DFT results

[hybrid DFT (HSE06)] TiVO4 (space group #11), (010) slab, 11.0 Å film: calculated electronic band gap = 1.98 eV
[HSE12] CaPd2In7 (space group #139), (100) slab, 6.9 Å film: WF = 3.92 eV
[PET-OMat-S (machine-learned potential)] MgZn2O3 (space group #6), Al_Zn (site 4 of 4), 1 in 16: ΔE_sub = -3.18 eV
[DFT (r2SCAN)] SrPd12 (space group #71), Cd_Pd (site 2 of 3), 1 in 24: unit cell dimension a = 5.234 Å, unit cell dimension b = 9.141 Å, cell length c = 9.131 Å, average distance from the dopant site to its 14 nearest neighbors = 2.980 Å, per-atom volume change ΔV/V_0 = 0.903 %
[DFT (LDA)] rhombohedral perovskite potassium niobate: calculated maximum gap around the Fermi energy = 2.272 eV, calculated HOMO-LUMO energy gap ΔE_HL = 2.272 eV
[hybrid DFT (HSE06)] CdZn4Se2Te3 (space group #8), Sb_Te (site 1 of 3), 16.7% Sb: calculated maximum gap around the Fermi energy = 1.059 eV, calculated HOMO-LUMO energy gap ΔE_HL = 0.000 eV
[SevenNet-0 (machine-learned potential)] BaMnAs2O8 (space group #12), (100) slab, 12.1 Å film (remark: not the ground state): surface formation energy = 1.24 J/m^2
[DFT (PBEsol)] Y6RhZn (space group #12), V_Rh×, 32-atom cell, from the pure elements: formation energy E_f = 2.11 eV
[DFT (LDA)] Co3Pd, (0001) film, about 8 Å thick: WF = 5.38 eV
[BEEF-vdW] monoclinic Nb6C5 (space group #12), Bi_Nb (site 2 of 2), 1 in 18: density of states within about 0.4 eV of the Fermi energy = 0.340 states/eV per atom
[PET-OMAD-S (machine-learned potential)] YNb2Ge2 (space group #69): average volume per atom = 19.1 Å3/atom
[DD-r2SCANH] In6P4AsSb (space group #5), O_i×, 36-atom cell: calculated maximum gap around the Fermi energy = 0.962 eV, calculated HOMO-LUMO energy gap ΔE_HL = 0.962 eV
[DFT (PBEsol)] Sc2CuGa3 (space group P3m1): heat of formation = -0.61 eV atom⁻¹
[r2SCAN+rVV10] HfPdCu (space group #129), Ni_Pd, 1 in 8: density of states within about 0.4 eV of the Fermi energy = 0.313 states/eV per atom
[DFT (r2SCAN)] BGa2P3 (space group #8), Zn incorporated on the B sublattice, 1-in-6 replacement: unit cell dimension a = 6.357 Å, unit cell dimension b = 10.99 Å, cell length c = 6.393 Å, average distance from the dopant site to its 4 nearest neighbors = 2.330 Å, per-atom volume change ΔV/V_0 = 2.460 %
[DFT (r2SCAN)] CsPbInBr6 (space group #149): average volume per atom = 42.9 Å3/atom
[hybrid DFT (HSE06)] SrCuSF (space group #129), P_S, 1 in 8: calculated maximum gap around the Fermi energy = 2.260 eV, calculated HOMO-LUMO energy gap ΔE_HL = 0.000 eV, highest spin moment of any atom = 0.160 Bohr magnetons; vs experimental value: undoped SrCuSF (P4/nmm): band gap = 3.1 eV
[DFT (r2SCAN)] Fr2PoCl4Br2 (space group #139): average volume per atom = 36.3 Å3/atom
[DFT (PBEsol)] ZrAl2Si (space group #139), (100) slab, 5.7 Å film: WF = 4.53 eV
[HISS] Zr6N2O (space group #58), (001) slab, 14.6 Å film: density of states within about 0.2 eV of the Fermi energy = 0.404 states/eV per atom
[DFT (r2SCAN)] MgPt4PdSb (space group P4/mmm), neutral Pd-on-Mg antisite, 28-atom cell: density of states within about 0.4 eV of the Fermi energy = 0.505 states/eV per atom
[TM] MgLaPt (space group #129), (100) slab, 6.3 Å film: density of states within about 0.2 eV of the Fermi energy = 0.998 states/eV per atom
[PET-MAD-S 1.6 (machine-learned potential)] Ta2W2C3Si (space group #12): lowest zone-center optical phonon frequency (negative if imaginary) = 30.02 cm^-1
[DFT (r2SCAN)] Zr2PtPdGa2 (space group #38): density of states within about 0.4 eV of the Fermi energy = 0.566 states/eV per atom
[DFT (r2SCAN)] Ba2RhIr3Sn4 (space group #115), V_Ba×, 30-atom cell: density of states within about 0.4 eV of the Fermi energy = 0.565 states/eV per atom
[MACE-MPA-0 (machine-learned potential)] Ni6In2N (space group #225), Sn_In, 1 in 8: ΔE_sub = -0.13 eV
[r2SCAN+D3(BJ)] Rb4Al3In3 (space group #44) (remark: doubtful: it includes the strain energy of another functional's geometry): heat of formation = -0.09 eV atom⁻¹
[PET-OMat-S (machine-learned potential)] MgGaAlS3Te (space group #1): Debye temperature from elastic constants = 277.3 K
[HSEsol+SOC] TaNbPd (space group #129), (100) slab, 6.5 Å film: density of states within about 0.2 eV of the Fermi energy = 0.763 states/eV per atom
[DSH+SOC] GaBP2 (space group #26), As_P (site 2 of 2), 1 in 16: calculated maximum gap around the Fermi energy = 0.998 eV, calculated HOMO-LUMO energy gap ΔE_HL = 0.998 eV
[hybrid DFT (HSE06)] Cu3Ag4AuAl (space group #8): average volume per atom = 15.5 Å3/atom
[DFT (PBEsol)] NbS2 (space group P42/mnm): calculated electronic band gap = 0.00 eV; vs experimental value: NbS2 (2H, P63/mmc): band gap = 0 eV (a metal, no gap)